Computed values

[r²SCAN+U] TlBa₂Cu₂AmO₇ (Pmm2): largest magnetic moment from the spin density integrated over an atomic sphere = 5.40 μ_B
[r²SCAN+rVV10] C12H8Cl2FeN4 (P21/c): largest magnetic moment from the spin density integrated over an atomic sphere = 3.47 μ_B, min E(other magnetic orders) − min E(altermagnetic orders) = -13 meV per magnetic atom
[r2SCAN] GdYbS3 (Cmcm): largest magnetic moment from the spin density integrated over an atomic sphere = 6.97 μ_B, min E(other magnetic orders) − min E(altermagnetic orders) = -7.6 meV per magnetic atom
[r²SCAN+U] MgV2O4 (Cm): largest magnetic moment from the spin density integrated over an atomic sphere = 1.50 μ_B [experimental value: MgV2O4 (tetragonally distorted spinel, I-4m2): ordered moment 0.47 μB (for V, neutron diffraction)]